How well do first-principles methods describe MnCO3 (R-3c)?

Lattice thermal conductivity at 300 K: calculated: Boltzmann equation in PET-OMat, on a structure that the potential relaxed and DFT didn't, by the Boltzmann equation in a learned potential 5.84 W/(m K) | expt.: 3.85 W/(m K) (thermal conductivity, polycrystal, 97% dense, 304 K, measured on a machined disk)